Sn2WS4Se2 in #12 by rev-vdW-DF2 -> mean atomic volume 22.6 Å3/atom
PtPd2Ti3Ge2Si in #38, uniaxial strain ε = +1% along [001] by PET-OMat-S (machine-learned potential) -> E(ε) − E(0) 0.711 meV per atom, σ (uniaxial, tension positive) 1.504 GPa
IrCaNaH6 in #129, +1.6% (001) biaxial strain, out-of-plane dimension fixed by DFT-HSE06 -> CBM effective mass 0.53 m₀
Cu2GeSe3 in #9, uniaxial strain ε = -0.5% along [100] by DFT-PBEsol -> calculated Eg 0.00 eV; vs measured: unstrained Cu2GeSe3 (Cc): band gap 0.81 eV (300 K, optical absorption edge)